{"formula": "Al3InSb4", "sg": "P-43m", "case": "neutral In vacancy, 32-atom cell", "xc": "DFT-PBEsol", "remark": "doubtful", "net spin moment of the cell [μB]": 0.053, "largest spin moment on one atom [μB]": 0.002}
{"formula": "WN", "sg": "P-3m1", "case": "neutral H interstitial, 36-atom cell", "xc": "DFT-PBEsol", "density of states within about 0.4 eV of the Fermi level [states/eV per atom]": 0.406}
{"formula": "ordered Si0.25Ge0.75", "sg": "R3m", "case": "(11-20) surface, slab thickness 4.0 Å, H-passivated", "xc": "DFT-PBE", "electron affinity [eV]": 3.01}
{"formula": "AlGaSb2", "sg": "P-4m2", "xc": "SCAN", "remark": "doubtful: it includes the strain energy of another functional's geometry", "energy of mixing from GaSb and AlSb in the F-43m structure [meV/atom]": 4.196}
{"formula": "WMoSe4", "sg": "Pmmn", "case": "sheet, 2 layers", "experimental value": "Mo0.5W0.5Se2 (monolayer, P63/mmc): optical gap 1.57 eV (monolayer, 300 K, photoluminescence)", "xc": "r²SCAN+D3(BJ)-ATM", "calculated band gap [eV]": 1.40}
{"formula": "wurtzite ZnTe", "case": "(11-20) surface, thickness t = 6.5 Å", "experimental value": "ZnTe (F-43m): electron affinity 3.5 eV (300 K)", "xc": "WC", "electron affinity [eV]": 3.51}
{"formula": "alpha-Sn", "sg": "Fd-3m", "case": "(111) surface, 11.5 Å film, hydrogen-capped", "xc": "PBEsol+D3(BJ)", "remark": "doubtful", "density of states within about 0.2 eV of the Fermi level [states/eV per atom]": 0.030}
{"formula": "β-Co", "case": "(1 1 1) surface, thickness t = 10.0 Å", "experimental value": "Co (fcc, Fm-3m): work function 5 eV", "xc": "DFT-PBE", "work function [eV]": 5.10}